First-principles data

MoWSi4 in Cmme
functional: r2SCAN
ΔE_f: -0.4 eV/atom

AlGaAsSb in Pmm2
functional: PBE
ΔE_f: -0.3 eV/atom

AlScZnO4 in Imma
functional: MACE-MPA-0+D3(BJ) (machine-learned potential)
ΔE_f: -2.9 eV/atom

MnRuS4 in Cmmm
functional: LDA
remark: not the ground state; doubtful: it includes the strain energy of another functional's geometry
ΔE_f: -0.5 eV/atom

CuKO in F-43m
functional: PBE
ΔE_f: -0.1 eV/atom

TlSc3N in Pm-3m
functional: PBE
ΔE_f: -1.1 eV/atom

WO3 in P-421m
functional: revPBE
ΔE_f: -2.1 eV/atom
observed: WO3 (P21/c): formation enthalpy = -201.45 kcal/mol (298 K, yellow form)

B2 AlRu
functional: LDA
ΔE_f: -0.7 eV/atom
observed: formation enthalpy = -120 kJ/mol

CoSb3 skutterudite
functional: SevenNet-0 (machine-learned potential)
ΔE_f: -0.2 eV/atom
observed: formation enthalpy = -66 kJ/mol (298 K, thermochemical tables)

BiNaO2 in P63/mmc
functional: MACE-MPA-0 (machine-learned potential)
ΔE_f: -1.3 eV/atom

AgPbF6 in P-1
functional: PW91
remark: doubtful: it includes the strain energy of another functional's geometry
ΔE_f: -1.6 eV/atom

MnVC in I-4m2
functional: PET-OMat-S (machine-learned potential)
ΔE_f: -0.2 eV/atom

Mo4W2TaNb in R-3m
functional: SCAN
remark: doubtful: it includes the strain energy of another functional's geometry
ΔE_f: -0.1 eV/atom

In2SeS in R3m
functional: PBE+D3
ΔE_f: -0.6 eV/atom

V2Ca3O5F2 in I4/mmm
functional: PBE+U
ΔE_f: -3.1 eV/atom

HgPbSeTe in R3m
functional: PBE
ΔE_f: -0.2 eV/atom